Simulation summary

When Ga4PAs3 [Amm2] is calculated with PET-MAD-S 1.6 (machine-learned potential), the Debye temperature (elastic) is 341.5 K. We ran GGA-PBE on Y₂CN [R3̄m, No. 166] and found that its Debye temperature (elastic) is 487.4 K. We ran GGA-PBEsol on WP [I4₁md, No. 109] (using the TaP cell parameters) and found that its Debye temperature (elastic) is 394.0 K. In experiments on unstrained WP (Pnma), the Debye temperature is 472 K (single crystal, calorimetric, low-temperature specific heat). When NaZrS₂ [R3m, No. 160] is calculated with GGA-PBE, the Debye temperature (elastic) is 352.5 K.